First-principles data

CuAgHgSnS4 (I-4), +1.5% biaxial strain in the (001) plane | hybrid DFT (HSE06) | calculated band gap 0.81 eV
Rb2KIrO6 (Fm-3m, cubic) | SevenNet-0 (machine-learned potential) (remark: without LO-TO splitting) | highest optical phonon frequency at Γ 713 cm^-1
CdIn2SiP4 (I-42m, tetragonal) | r²SCAN+rVV10 | formation energy from the elements -0.31 eV per atom
MgVI4 (R-3m, rhombohedral), uniaxial strain ∥ [11-20]: +3.6%, transverse dimensions constant | SCAN+rVV10 | net magnetization 0.50 Bohr magnetons per atom
Ti2AlAg (P4/mmm, tetragonal) | hybrid DFT (HSE06) | average volume per atom 16.4 A^3/atom
ScTiRe4 (F-43m), on the lattice of ScTiMn4 | LDA (VWN) | electronic density of states near the Fermi level (within about 0.2 eV) 0.836 states/eV per atom
CaNi4O8 (R-3m), -0.5% uniaxial strain along [0001] | DFT (PBEsol) | electronic density of states near the Fermi level (within about 0.4 eV) 0.615 states/eV per atom | spin polarization P close to the Fermi level 32.60 % | maximum site-projected spin moment 1.230 Bohr magnetons | strain energy per atom 0.099 meV/atom | longitudinal stress in uniaxial tension (+) or compression (−) -0.535 GPa
CrAg3Se4 (P-43m, cubic) | DFT (PBEsol) | net magnetization 0.14 Bohr magnetons per atom
NaZrO3 (C2/m, monoclinic) | r²SCAN+D3(BJ) | low-frequency dielectric constant 15.1
PtSn2 (Pnnm, orthorhombic) | MS-B86bl | average volume per atom 23.0 A^3/atom [lab value: PtSn2 (Fm-3m): volume 22.25 Å³/atom (diffraction)]
CuAlSiSe4 (I-4) | DFT (PBEsol) | calculated band gap 1.78 eV
CdGdNiGe2 (F222, orthorhombic) | PBEsol+U | calculated band gap 0.00 eV
HfZr2S3Te3 (Cm, monoclinic) | r²SCAN+rVV10+SOC (remark: doubtful: it includes the strain energy of another functional's geometry) | formation energy from the elements -1.44 eV per atom
ordered Ga0.75Al0.25N (I-42m, tetragonal), -1.5% uniaxial strain parallel to [001] | DFT (r2SCAN) (remark: without LO-TO splitting) | highest optical phonon frequency at Γ 720 cm^-1
GaAl2P2Sb (Imm2, orthorhombic), same cell size and shape as GaAl2P2As | DD-RSH-CAM | calculated band gap 1.37 eV
B3AlP3Sb (Cm, monoclinic) | DFT-LDA | calculated band gap 0.24 eV
half-Heusler NbIrGe (F-43m) | DFT (PBEsol) | min. optical phonon freq. at Γ (imag. as negative) 200.1 cm^-1 | optical anisotropy Δn (ne − no) 0.000
Cs2PbI4 (C2/m, monoclinic) | DFT-LDA (remark: doubtful: it includes the strain energy of another functional's geometry) | formation energy from the elements -1.45 eV per atom
CdBe5S5Se (P3m1, trigonal) | DFT (r2SCAN) (remark: without LO-TO splitting) | highest optical phonon frequency at Γ 647 cm^-1
Sn3Te2Se (R32) | DFT (r2SCAN) (remark: without LO-TO splitting) | highest optical phonon frequency at Γ 99 cm^-1
Ag3SeO4F (P-43m) | SevenNet-0 (machine-learned potential) (remark: without LO-TO splitting) | highest optical phonon frequency at Γ 721 cm^-1
NaHSe (I4mm, tetragonal) | r²SCAN+rVV10 | calculated minimum direct band gap 2.536 eV
SrLiCu2 (R-3m) | r²SCAN+SOC (remark: doubtful: it includes the strain energy of another functional's geometry) | formation energy from the elements -0.01 eV per atom
Hf6NiSb2 (P-62m) | HSE12s | electronic density of states near the Fermi level (within about 0.2 eV) 0.443 states/eV per atom
InGa2PAs2 (I-4m2, tetragonal) | optB88-vdW | average volume per atom 24.9 A^3/atom
NiAs-type ScTe | MS-B86bl | electronic density of states near the Fermi level (within about 0.2 eV) 0.755 states/eV per atom
thortveitite-type Zn2P2O7 | DFT (r2SCAN) | Zn–neighbour distance averaged over the 6 closest atoms 2.129 angstrom
GaAl2As2Sb (I-4m2, tetragonal), under an applied pressure of 3 GPa | hybrid DFT (HSE06) | calculated band gap 1.74 eV
orthorhombic SrCuO2, under +1.2% shear between [010] and [001] | DFT (PBEsol) | calculated band gap 0.00 eV [lab value: SrCuO2 (Cmcm): optical gap 1.42 eV (roughly, for light polarised along the Cu–O chains, at 300 K, by optical absorption and photoreflectance, on a single crystal)]
orthorhombic LaGaO3 (Pnma, orthorhombic), under +4.5% shear between [001] and [010] | PET-MAD-S 1.6 (machine-learned potential) | min. optical phonon freq. at Γ (imag. as negative) 55.43 cm^-1
Cu2HgGeTe2SSe (Cm, monoclinic) | DFT (PBEsol) | min. optical phonon freq. at Γ (imag. as negative) 30.05 cm^-1
SnZn4Te5 (Imm2) | DD-RSH-CAM+SOC | calculated band gap 1.38 eV